Simulation summary

Q: What does HSEsol give for In2Ga3N2As3 (Imm2, no. 44)?
A: The V/N is 19.0 Å³/atom.

Q: What does MACE-MPA-0 (machine-learned potential) give for Fe2PdAl3 (P-3m1, no. 164)?
A: The bulk modulus B is 138 GPa.

Task: estimate the HLE17 result for CaZrCo2 (P4/mmm) (on the lattice of CaZrIr2).
Answer: theoretical energy gap 0.00 eV

Q: What does r2SCAN+SOC give for NbTiC2 (Pmmn, no. 59) (in the ZrTiC2 lattice)?
A: The density of states within about 0.2 eV of the Fermi energy is 0.331 states/eV per atom.

Task: estimate the DFT-r2SCAN result for beta-MoB.
Answer: maximum first-shell B–neighbour separation r_max 1.846 angstrom

Q: What does DFT-HSE06 give for CdZnSeTe (P3m1, no. 156)?
A: The theoretical energy gap is 1.09 eV.

Task: estimate the DFT-HSE06 result for Rb3TaSe2Po2 (Fmm2, no. 42).
Answer: theoretical energy gap 2.14 eV

Q: What does DFT-HSE06 give for PbCd2ZnSe4 (Pm, no. 6) ((001) biaxial strain, ε = -1.2%)?
A: The a is 7.351 angstrom, the lattice parameter b is 4.213 angstrom, the unit-cell parameter c is 7.430 angstrom, the mass density is 5.915 g/cm3, the nearest-neighbor distance averaged over all atoms is 2.588 angstrom and the shortest Zn–neighbor distance in the first coordination shell is 2.454 angstrom.

Q: What does optB86b-vdW give for Cu2CdSiSTeSe2 (Cm, no. 8) (remark: doubtful)?
A: The hole effective mass (harmonic mean over directions) is 0.231 mₑ.

Task: estimate the EAM (force field) result for NiPt3 (Pmmm) (remark: without LO-TO splitting).
Answer: maximum zone-center phonon frequency (no LO-TO splitting) 214 cm^-1

Q: What does HSE06+BSE give for rhombohedral KNbO3 (R3m, no. 160) (under uniaxial strain of +0.5% in the [1-100] direction) (remark: doubtful: the cells may differ in a second way, such as a distortion that only some of them made, so their differences needn't come from the stated change)?
A: The lowest direct exciton binding energy is 0.594 eV and the optical gap (lowest bright exciton) is 4.021 eV.

Task: estimate the HSE06+D3(BJ) result for Cu2SiO3 (Cmc2_1, no. 36) ((100) biaxial strain, ε = -0.8%).
Answer: wavenumber of the lowest-lying optical phonon at the Brillouin zone centre (negative if imaginary) 56.26 cm^-1

Q: What does PET-OMat-S (machine-learned potential) give for MgHg2S3 (Cc, no. 9)?
A: The bulk modulus B is 51 GPa.

Task: estimate the DFT-HSE06 result for Lu2Pd2Ge (Immm, no. 71).
Answer: density of states within about 0.2 eV of the Fermi energy 0.439 states/eV per atom

Q: What does DFT-HSE06 give for SnGe5Se5Te (P3m1, no. 156) (P = 1.5 GPa)?
A: The V/N is 23.7 Å³/atom.

Q: What does EAM (force field) give for L12 Ni3Fe (Pm-3m) (-3% uniaxial strain along [110])?
A: The wavenumber of the lowest-lying optical phonon at the Brillouin zone centre (negative if imaginary) is 200.2 cm^-1.

Q: What does DFT-r2SCAN give for GaB2NAs2 (P3m1, no. 156)?
A: The theoretical energy gap is 0.26 eV.

Experimentally, unstrained WS2 (P63/mmc) has a volume of 17.68 Å³/atom (diffraction).
Task: estimate the r2SCAN+rVV10 result for tungstenite (WS2) (P6_3/mmc, no. 194) (under uniaxial strain of -3% in the [1-100] direction).
Answer: V/N 17.8 Å³/atom

Q: What does DFT-PBEsol give for BaCaZn2Ge2 (P-3m1, no. 164)?
A: The density of states within about 0.2 eV of the Fermi energy is 0.199 states/eV per atom.

Task: estimate the DFT-PBEsol result for ZrSiC2 (P6_3mc, no. 186) (remark: doubtful).
Answer: mean high-frequency relative permittivity 16.15 and long-wavelength index of refraction (isotropic average) 4.019

Task: estimate the mBEEF result for Ti5WSb2 (P-4m2).
Answer: heat of formation -0.36 eV atom⁻¹

Task: estimate the DFT-HSE06 result for Zr2Si3C5 (Imm2, no. 44).
Answer: theoretical energy gap 0.00 eV

Q: What does DFT-PBEsol give for Sr2SnO4 (P2_1/m, no. 11)?
A: The heat of formation is -2.28 eV atom⁻¹.

Measurements on unstrained HfSiO4 (amorphous) find a band gap of 6.0 eV.
Q: What does HSEsol+SOC give for HfSiO4 (I4_1/a, no. 88) (in the HfGeO4 lattice)?
A: The theoretical energy gap is 6.28 eV.

Q: What does DFT-r2SCAN give for LaHgHfP3 (P2_1/m, no. 11) (in the LaHgHfAs3 lattice)?
A: The nearest-neighbor distance averaged over all atoms is 2.629 angstrom and the P-site bond distance averaged over the first neighbor shell is 2.777 angstrom.

Task: estimate the MACE-MPA-0 (machine-learned potential) result for Ir4Ni2AlIn5 (I4/mmm, no. 139).
Answer: heat of formation -0.17 eV atom⁻¹

Task: estimate the DFT-r2SCAN result for Rb2SnBrI3 (Immm, no. 71).
Answer: heat of formation -1.40 eV atom⁻¹

Q: What does GFN1-xTB (tight binding) give for ordered AlP0.5As0.5 (P-4m2, no. 115) (under uniaxial strain of +2.4% in the [001] direction)?
A: The energy difference ΔE with respect to the unstrained lattice is 2.385 meV atom⁻¹ and the tension-positive uniaxial stress is 1.538 GPa.

Q: What does mBEEF give for K2PI5 (I4mm, no. 107)?
A: The hole effective mass (harmonic mean over directions) is 2.198 mₑ.

Task: estimate the optB86b-vdW result for IrPd7 (Fm-3m, no. 225).
Answer: V/N 14.8 Å³/atom

Task: estimate the DFT-r2SCAN result for Ca2Si3 (Immm, no. 71).
Answer: density of states within about 0.2 eV of the Fermi energy 0.403 states/eV per atom, direction-averaged ω_p 5.564 eV and ρ × λ (directional average) 13.33 10⁻¹⁶ Ω m²

Q: What does DFT-HSE06 give for KAgTl2O2 (Cm, no. 8) (in the KNaTl2O2 lattice)?
A: The theoretical smallest direct gap is 1.921 eV.